{"compound": "La4FeAg2", "space_group": "C2/m", "system": "at 6 GPa", "method": "r²SCAN", "lattice constant a [Å]": 10.99, "lattice constant b [Å]": 5.139, "lattice constant c [Å]": 6.309, "density [g/cm³]": 8.150, "mean distance to the nearest neighbour [Å]": 2.640, "mean distance from the Fe site to its 8 nearest neighbours [Å]": 2.751}
{"compound": "Ba2BiTaO6", "space_group": "Pmm2", "system": "uniaxially strained by -2% along [010]", "method": "GGA-PBEsol", "lattice constant a [Å]": 4.035, "lattice constant b [Å]": 7.801, "lattice constant c [Å]": 5.500, "density [g/cm³]": 7.295, "mean distance to the nearest neighbour [Å]": 2.127, "shortest distance from Bi to its first shell of neighbours [Å]": 2.215}
{"compound": "Ga6PAs2Sb3", "space_group": "P1", "method": "r²SCAN", "lattice constant a [Å]": 4.150, "lattice constant b [Å]": 7.194, "lattice constant c [Å]": 10.98, "density [g/cm³]": 5.277, "mean distance to the nearest neighbour [Å]": 2.478}
{"compound": "C6H2B2Cl2O4", "space_group": "P-1", "system": "at 2 GPa", "measured": "C6H2B2Cl2O4 (P-1): a = 4.411, b = 6.761, c = 7.515 Å (100 K, diffraction, on the paper's own axes)", "method": "HSE06+D3", "lattice constant a [Å]": 4.236, "lattice constant b [Å]": 6.598, "lattice constant c [Å]": 7.282, "density [g/cm³]": 2.038, "mean distance to the nearest neighbour [Å]": 1.342}
{"compound": "211 MAX phase Ta2AlC", "system": "external pressure of 10 GPa", "measured": "Ta2AlC (P63/mmc) at ambient pressure: a = 3.075, c = 13.83 Å, density = 11.46 g/cm³", "method": "r²SCAN", "lattice constant a [Å]": 3.031, "lattice constant c [Å]": 13.72, "density [g/cm³]": 12.20, "mean distance to the nearest neighbour [Å]": 2.314, "shortest distance from C to its first shell of neighbours [Å]": 2.155, "longest distance from C to its first shell of neighbours [Å]": 2.155}
{"compound": "Bi2AsSe2", "space_group": "C2/m", "system": "external pressure of 6 GPa", "method": "r²SCAN+D3(BJ)", "lattice constant a [Å]": 10.73, "lattice constant b [Å]": 4.049, "lattice constant c [Å]": 12.35, "density [g/cm³]": 8.771, "mean distance to the nearest neighbour [Å]": 2.642, "shortest distance from Bi to its first shell of neighbours [Å]": 2.657}
{"compound": "ScRhSnAl4", "space_group": "P4/mmm", "method": "r²SCAN", "lattice constant a [Å]": 4.279, "lattice constant c [Å]": 6.824, "density [g/cm³]": 4.979, "mean distance to the nearest neighbour [Å]": 2.652, "shortest distance from Sc to its first shell of neighbours [Å]": 2.987, "longest distance from Sc to its first shell of neighbours [Å]": 3.025}
{"compound": "V4CoNi4", "space_group": "I4/mmm", "method": "r²SCAN", "lattice constant a [Å]": 7.775, "lattice constant c [Å]": 3.428, "density [g/cm³]": 7.972, "mean distance to the nearest neighbour [Å]": 2.464}
{"compound": "MgCd6S7", "space_group": "R3m", "method": "HSE06", "lattice constant a [Å]": 4.147, "lattice constant c [Å]": 70.83, "density [g/cm³]": 4.360, "mean distance to the nearest neighbour [Å]": 2.526}
{"compound": "HfZr2S2Se4", "space_group": "P3m1", "method": "r²SCAN+D3(BJ)", "lattice constant a [Å]": 3.731, "lattice constant c [Å]": 18.22, "density [g/cm³]": 5.604, "mean distance to the nearest neighbour [Å]": 2.624}
{"compound": "Ca4Cu8SiGeAs6", "space_group": "I-42m", "method": "r²SCAN", "lattice constant a [Å]": 5.776, "lattice constant c [Å]": 20.69, "density [g/cm³]": 5.865, "mean distance to the nearest neighbour [Å]": 2.558}
{"compound": "Nb4N5", "space_group": "I4/m", "measured": "a = 6.853, c = 4.27 Å (powder)", "method": "r²SCAN", "lattice constant a [Å]": 6.878, "lattice constant c [Å]": 4.281, "density [g/cm³]": 7.243, "mean distance to the nearest neighbour [Å]": 2.111}
{"compound": "NaMnAsO4", "space_group": "I-4", "system": "all spins aligned parallel", "method": "GGA-PBEsol", "lattice constant a [Å]": 5.004, "lattice constant c [Å]": 8.739, "density [g/cm³]": 3.290, "mean distance to the nearest neighbour [Å]": 1.849}
{"compound": "ZrSnPtS6", "space_group": "P3m1", "system": "biaxial ε_∥ = +0.5%, (0001) plane", "method": "HSE06+D3", "lattice constant a [Å]": 3.623, "lattice constant c [Å]": 17.23, "density [g/cm³]": 5.064, "mean distance to the nearest neighbour [Å]": 2.497, "shortest distance from Sn to its first shell of neighbours [Å]": 2.550, "longest distance from Sn to its first shell of neighbours [Å]": 2.550}
{"compound": "Fe5CoNi", "space_group": "R3m", "system": "biaxial ε_∥ = +1.5%, (10-10) plane", "method": "GGA-PBEsol", "remark": "doubtful", "lattice constant a [Å]": 2.423, "lattice constant c [Å]": 42.50, "density [g/cm³]": 9.057, "mean distance to the nearest neighbour [Å]": 2.423, "shortest distance from Co to its first shell of neighbours [Å]": 2.423, "longest distance from Co to its first shell of neighbours [Å]": 2.499}
{"compound": "Hf4ZrS8Te2", "space_group": "C2/m", "system": "external pressure of 2 GPa", "method": "r²SCAN+D3(BJ)", "lattice constant a [Å]": 22.08, "lattice constant b [Å]": 3.660, "lattice constant c [Å]": 8.861, "density [g/cm³]": 6.329, "mean distance to the nearest neighbour [Å]": 2.549, "shortest distance from Te to its first shell of neighbours [Å]": 2.842}
{"compound": "ScCo2C", "space_group": "P6_222", "system": "external pressure of 10 GPa", "method": "r²SCAN", "lattice constant a [Å]": 4.643, "lattice constant c [Å]": 6.929, "density [g/cm³]": 6.733, "mean distance to the nearest neighbour [Å]": 2.025, "shortest distance from C to its first shell of neighbours [Å]": 1.836, "longest distance from C to its first shell of neighbours [Å]": 1.836}
{"compound": "SrCaSn2O6", "space_group": "P4/mmm", "method": "r²SCAN", "lattice constant a [Å]": 5.721, "lattice constant c [Å]": 4.044, "density [g/cm³]": 5.784, "mean distance to the nearest neighbour [Å]": 2.189}
{"compound": "Cd2NiO3", "space_group": "P-3m1", "system": "all spins aligned parallel", "method": "GGA-PBEsol", "lattice constant a [Å]": 3.196, "lattice constant c [Å]": 7.822, "density [g/cm³]": 7.956, "mean distance to the nearest neighbour [Å]": 2.225}
{"compound": "InGa2BAs4", "space_group": "R3m", "method": "r²SCAN", "lattice constant a [Å]": 3.942, "lattice constant c [Å]": 39.08, "density [g/cm³]": 5.350, "mean distance to the nearest neighbour [Å]": 2.342}
{"compound": "CaSeO3", "space_group": "P2_1/c", "system": "biaxial ε_∥ = +1.5%, (010) plane", "method": "r²SCAN", "lattice constant a [Å]": 6.497, "lattice constant b [Å]": 6.765, "lattice constant c [Å]": 8.314, "density [g/cm³]": 3.808, "mean distance to the nearest neighbour [Å]": 1.839, "shortest distance from O to its first shell of neighbours [Å]": 1.702}
{"compound": "Ba2FePbO6", "space_group": "P4/mmm", "method": "GGA-PBEsol", "lattice constant a [Å]": 4.135, "lattice constant c [Å]": 8.126, "density [g/cm³]": 7.572, "mean distance to the nearest neighbour [Å]": 2.133}
{"compound": "1T-NbSe2", "space_group": "P-3m1", "system": "uniaxially strained by +2.4% along [11-20]", "measured": "unstrained NbSe2 (1T, P-3m1): a = 3.53, c = 6.29 Å; unstrained NbSe2 (P63/mmc): density = 6.3 g/cm³", "method": "r²SCAN+D3(BJ)", "lattice constant a [Å]": 3.491, "lattice constant c [Å]": 6.210, "density [g/cm³]": 6.269, "mean distance to the nearest neighbour [Å]": 2.597, "shortest distance from Nb to its first shell of neighbours [Å]": 2.597, "longest distance from Nb to its first shell of neighbours [Å]": 2.609}
{"compound": "CaCu2O3", "space_group": "Pmmn", "system": "-0.5% biaxial strain in the (001) plane", "measured": "CaCu2O3 (orthorhombic buckled two-leg ladder, Pmmn): a = 9.949 Å (10 K, Pmmn setting, neutron powder diffraction, on the paper's own axes)", "method": "r²SCAN", "lattice constant a [Å]": 4.053, "lattice constant b [Å]": 10.07, "lattice constant c [Å]": 3.570, "density [g/cm³]": 4.904, "mean distance to the nearest neighbour [Å]": 1.926, "shortest distance from O to its first shell of neighbours [Å]": 1.855}
{"compound": "coronene (C24H12)", "measured": "a = 10.085, b = 4.691 Å (single crystal, 295 K, single-crystal X-ray diffraction, on the paper's own axes)", "method": "HSE06+D3", "lattice constant a [Å]": 9.920, "lattice constant b [Å]": 4.762, "lattice constant c [Å]": 15.79, "density [g/cm³]": 1.429, "mean distance to the nearest neighbour [Å]": 1.193, "β of the conventional cell [°]": 110.7}
{"compound": "Y4RuNi3", "space_group": "I4/mmm", "system": "biaxial ε_∥ = +1.5%, (001) plane", "method": "r²SCAN", "lattice constant a [Å]": 4.843, "lattice constant c [Å]": 26.71, "density [g/cm³]": 6.709, "mean distance to the nearest neighbour [Å]": 2.930, "shortest distance from Ni to its first shell of neighbours [Å]": 2.921, "longest distance from Ni to its first shell of neighbours [Å]": 2.957}
{"compound": "Hg3Zn3Se4Te2", "space_group": "P3m1", "method": "r²SCAN", "lattice constant a [Å]": 4.294, "lattice constant c [Å]": 21.05, "density [g/cm³]": 6.765, "mean distance to the nearest neighbour [Å]": 2.547, "shortest distance from Te to its first shell of neighbours [Å]": 2.633, "longest distance from Te to its first shell of neighbours [Å]": 2.804}
{"compound": "alpha-CTa2", "system": "external pressure of 2.5 GPa", "measured": "CTa2 (P-3m1) at ambient pressure: a = 3.103, c = 4.938 Å (experimental value quoted from Bowman), density = 15.1 g/cm³ (298 K)", "method": "r²SCAN", "lattice constant a [Å]": 3.104, "lattice constant c [Å]": 4.933, "density [g/cm³]": 15.09, "mean distance to the nearest neighbour [Å]": 2.186, "shortest distance from Ta to its first shell of neighbours [Å]": 2.186, "longest distance from Ta to its first shell of neighbours [Å]": 2.186}
{"compound": "ordered Si1.5Ge0.5C", "space_group": "C222", "system": "external pressure of 9 GPa", "method": "r²SCAN", "lattice constant a [Å]": 4.646, "lattice constant b [Å]": 13.91, "lattice constant c [Å]": 4.691, "density [g/cm³]": 3.964, "mean distance to the nearest neighbour [Å]": 1.969, "shortest distance from Ge to its first shell of neighbours [Å]": 2.219}
{"compound": "Al4GaNP4", "space_group": "Imm2", "method": "r²SCAN", "lattice constant a [Å]": 3.738, "lattice constant b [Å]": 18.76, "lattice constant c [Å]": 5.196, "density [g/cm³]": 2.876, "mean distance to the nearest neighbour [Å]": 2.187, "shortest distance from Ga to its first shell of neighbours [Å]": 2.174}
{"compound": "SrCaPd2Al4Si2", "space_group": "C2", "system": "biaxial ε_∥ = -2.4%, (100) plane", "method": "r²SCAN", "lattice constant a [Å]": 6.057, "lattice constant b [Å]": 10.73, "lattice constant c [Å]": 5.735, "density [g/cm³]": 4.500, "mean distance to the nearest neighbour [Å]": 2.611, "shortest distance from Ca to its first shell of neighbours [Å]": 3.098}
{"compound": "KNaPH", "space_group": "P3m1", "system": "uniaxially strained by -1.5% along [11-20]", "method": "HSE06", "lattice constant a [Å]": 4.979, "lattice constant c [Å]": 4.342, "density [g/cm³]": 1.694, "mean distance to the nearest neighbour [Å]": 2.169, "shortest distance from Na to its first shell of neighbours [Å]": 2.853, "longest distance from Na to its first shell of neighbours [Å]": 2.874}